Simulation summary

Calculations on a C_i^{0} center in Cu6RhIr [#187] (24-atom host supercell) with r2SCAN yield a greatest distance moved by any host atom of 0.139 Å.

With revTPSS, we obtain for Zr2SSe3 [Cm] (remark: doubtful: it includes the strain energy of another functional's geometry) an E_form of -1.45 eV/atom.

With LDA, we obtain for a 2D sheet of α-MgCl2 (number of layers: 3) a calculated minimum direct energy gap of 5.485 eV. In the lab, bulk MgCl2 (R-3m) shows a band gap of 9.2 eV.

Calculations on Ga2La [#74] with vdW-DF-C09 yield an E_form of -0.67 eV/atom. Experiment gives Ga2La (P6/mmm) a formation enthalpy of -208 kJ/mol (give or take 0.025, by direct synthesis calorimetry).

Calculations on an Ag_Cd center in Zn7CdS8 [#156] (substituted fraction x = 1/4) with LDA (remark: doubtful: it includes the strain energy of another functional's geometry) yield a substitutional energy of 1.62 eV.

Calculations on the Al2PAs(11-20) surface [#160] (7.9 Å thin film) with LDA yield a calculated band gap E_g of 1.16 eV.

Calculations on the alpha-WP2(100) surface (11.1 Å thin film) with PET-MAD-S 1.6 (machine-learned potential) yield an E_surf of 1.58 J/m2.

Calculations on a Mn_Co center in CoMo3B3 [#63] (substituted fraction x = 1/6) with PET-OMat-S (machine-learned potential) yield a substitutional energy of 0.25 eV.